Calculated properties

Formula  Symmetry  Case  Theory  Remark  Highest Γ-point phonon frequency [cm⁻¹]  measured
Cd₂ZnSSe₂  P3m1, no. 156  -  PBEsol  without LO-TO splitting  316  -
B11 TiAg  P4/nmm  +1.6% uniaxial strain along [110]  PBEsol  without LO-TO splitting  301  -
Al₃P₂Sb  Imm2, no. 44  -  PET-OMAD-S (machine-learned potential)  without LO-TO splitting  427  -
Ta₈Al  I4/mmm, no. 139  -1% biaxial strain parallel to (001)  PBEsol  without LO-TO splitting  313  -
Ba₃FeBi₂O₉  P3̄m1, no. 164  pressure: 3 GPa  PET-OMat-S (machine-learned potential)  without LO-TO splitting  628  -
RbSrIrH₆  F4̄3m, no. 216  -  LDA  without LO-TO splitting  2035  -
carbon dioxide  P4₂/mnm, no. 136  pressure: 2 GPa  r²SCAN+D3(BJ)  without LO-TO splitting  2374  CO2 (alpha-CO2 (cubic), Pa-3): highest zone-centre phonon = 2344 cm⁻¹ (film, 65 K, infrared transmission spectroscopy)
pyrite-type magnesium peroxide  -  -  HISS  without LO-TO splitting  1050  -
cesium hafnium chloride  Fm3̄m, no. 225  -  r2SCAN  without LO-TO splitting  326  -
CdGe3C2  P3m1  at 5 GPa  PBEsol  without LO-TO splitting  749  -
cubic ZrPt₃  -  -  MACE-MPA-0 (machine-learned potential)  without LO-TO splitting  185  -
cadmium indium telluride  I4/m, no. 87  -  LDA  without LO-TO splitting  192  CdIn2Te4 (I-42m): highest zone-centre phonon = 169 cm⁻¹ (infrared reflectivity)
CdGe₄Te₅  I4/mmm, no. 139  -  PBEsol  without LO-TO splitting  138  -
In₂Ga₅Sb₇  I4̄m2, no. 119  -  PBEsol  without LO-TO splitting  216  -
Sr₃Zn₃BiAs₂H₃  R3, no. 146  pressure: 5 GPa  PET-OMat-S (machine-learned potential)  without LO-TO splitting  1239  -
AgYSn₂  P4/mmm, no. 123  in the unit cell of MgYSn₂  PBEsol  without LO-TO splitting  175  -
Rb₂NbSeCl₅  I4mm, no. 107  pressure: 6 GPa  PBEsol  without LO-TO splitting  363  -
Pb₄SnTe₅  R3̄m, no. 166  -  MACE-MPA-0 (machine-learned potential)  without LO-TO splitting  139  -
Ta₃Nb₄  I4/mmm, no. 139  -2.4% biaxial strain in (001), no Poisson relaxation  PBEsol  without LO-TO splitting  223  -
BaSc₂Te₄  Cccm, no. 66  -  PET-OMAD-S (machine-learned potential)  without LO-TO splitting  284  -
CsBe4As3  P4/mmm  -  PBEsol  without LO-TO splitting  549  -
Ag₂SbS₃  Imm2, no. 44  -  LDA  without LO-TO splitting  323  -
Li₂ScTlS₂Se₂  P1, no. 1  uniaxial strain ∥ [010]: -1.5%  PBEsol  without LO-TO splitting  368  -
K₂SrSnS₄  I4̄2m, no. 121  -3% biaxial strain parallel to (001)  r²SCAN+D3(BJ)  without LO-TO splitting  338  -
AgCuGa₂O₄  P6̄m2, no. 187  -  MACE-MPA-0 (machine-learned potential)  without LO-TO splitting  659  -
Ba₂PdLi  R3m, no. 160  in the unit cell of Ba₂NiLi  PBEsol  without LO-TO splitting  366  -
Nb₄Rh  I4/m, no. 87  -  PET-OMat-S (machine-learned potential)  without LO-TO splitting  248  -
Ge₂In₂Te₅  P3̄m1, no. 164  -  r²SCAN+rVV10  without LO-TO splitting  192  -
zinc telluride  P6₃mc, no. 186  pressure: 4 GPa  r2SCAN  without LO-TO splitting  218  ZnTe (zinc blende, F-43m) at ambient pressure: highest zone-centre phonon = 177 cm⁻¹ (single crystal, 300 K, off-resonance Raman)
ScHgZnAl  F-43m  -  PET-OMAD-S (machine-learned potential)  without LO-TO splitting  200  -
SbAlPAs  P4̄m2, no. 115  -  LDA  without LO-TO splitting  398  -
HgPb3STe3  R3m  -  PET-OMAD-S+D3(BJ) (machine-learned potential)  without LO-TO splitting  189  -